With r2SCAN, we obtain for RePbO₃ (space group No. 74) a theoretical VBM–CBM gap of 0.85 eV. With r2SCAN, we obtain for BeSiAsP (space group Cc) a theoretical VBM–CBM gap of 1.35 eV. Calculations on BaCs₂Te₂O₈ (space group No. 8) with HSE06 yield a theoretical VBM–CBM gap of 4.82 eV. Calculations on BeCd₄O₅ (space group No. 4) with r2SCAN yield a theoretical VBM–CBM gap of 0.53 eV. Calculations on OsSnNa₂O₆ (space group No. 14) with HSE06 yield a theoretical VBM–CBM gap of 0.94 eV. Calculations on Tc₂MgLi₂O₆ (space group No. 4) with HSE06 yield a theoretical VBM–CBM gap of 3.20 eV. Calculations on MgGeAs₂ (magnesium germanium diarsenide) (space group No. 156) with HSE06 yield a theoretical VBM–CBM gap of 0.00 eV. With HSE06, we obtain for LiBaSr2Sc2GaAs2O5 (space group I-4m2) a theoretical VBM–CBM gap of 1.78 eV. With HSE06, we obtain for VCs₄S₄ (space group No. 137) a theoretical VBM–CBM gap of 1.89 eV. With r2SCAN, we obtain for Hf2GeN4 (space group R-3) a theoretical VBM–CBM gap of 2.94 eV. With r2SCAN+rVV10, we obtain for GaCu₃O₆ (space group No. 146) a theoretical VBM–CBM gap of 0.76 eV. Calculations on NaV4O8 (space group P-1) with r2SCAN+U yield a theoretical VBM–CBM gap of 0.31 eV. Calculations on NiBiY₂O₆ (space group No. 1) with r2SCAN+U+rVV10 yield a theoretical VBM–CBM gap of 1.50 eV. With HSE06, we obtain for Mn₂CuS₃ (space group No. 72) a theoretical VBM–CBM gap of 1.44 eV. Calculations on Cu₂₉MgO₄₀As₄ (space group No. 2) with HSE06 yield a theoretical VBM–CBM gap of 1.99 eV. Measurements on H2O (ice, P63/mmc) find an optical gap of 7.4 eV (ultraviolet absorption edge). Calculations on ice VIII (dihydrogen monoxide) with r2SCAN0 yield a theoretical VBM–CBM gap of 8.67 eV. With r2SCAN, we obtain for LaAu3Zn5 (space group Cmcm) a theoretical VBM–CBM gap of 0.00 eV. With HSE06, we obtain for Cd7CoCr22S40 (space group Cm) a theoretical VBM–CBM gap of 1.16 eV. Calculations on W₂S₅ (space group No. 15) with r2SCAN+rVV10 yield a theoretical VBM–CBM gap of 0.00 eV. With HSE06, we obtain for CaBiPO₄Cl₂ (space group No. 2) a theoretical VBM–CBM gap of 4.49 eV. Calculations on ZnLaO₂ (space group No. 25) with r2SCAN yield a theoretical VBM–CBM gap of 0.00 eV. When Zn0.75Mg0.25S (alloy, P63mc) is measured, the band gap is 3.95 eV (film, 300 K, optical transmission). Calculations on Zn₃MgS₄ (space group No. 148) with HSE06 yield a theoretical VBM–CBM gap of 2.64 eV. Calculations on Rh₄FeCu₃O₉ (space group No. 187) with r2SCAN+U yield a theoretical VBM–CBM gap of 1.07 eV. With HSE06, we obtain for WFeMnBa₄SbO₁₂ (space group No. 105) a theoretical VBM–CBM gap of 1.92 eV. With r2SCAN+D4, we obtain for WLi₂S₄ (space group No. 121) a theoretical VBM–CBM gap of 2.04 eV. With HSE06 with spin-orbit coupling, we obtain for PdGeS₃ (space group No. 55) a theoretical VBM–CBM gap of 2.41 eV. With HSE06, we obtain for Mn₂BaTe₂S (space group No. 59) a theoretical VBM–CBM gap of 2.96 eV. With r2SCAN, we obtain for AlNb3O6 (space group P1) a theoretical VBM–CBM gap of 0.56 eV. Calculations on GdAc5O8 (space group P3m1) with r2SCAN yield a theoretical VBM–CBM gap of 0.37 eV. With r2SCAN, we obtain for Sc2RhIr11Sn2B2 (space group P4mm) a theoretical VBM–CBM gap of 0.00 eV. Calculations on Sc₃NaSb₂O₈ (space group No. 164) with HSE06 yield a theoretical VBM–CBM gap of 3.69 eV. With r2SCAN, we obtain for Al₄MoC₃ (space group No. 2) a theoretical VBM–CBM gap of 0.00 eV.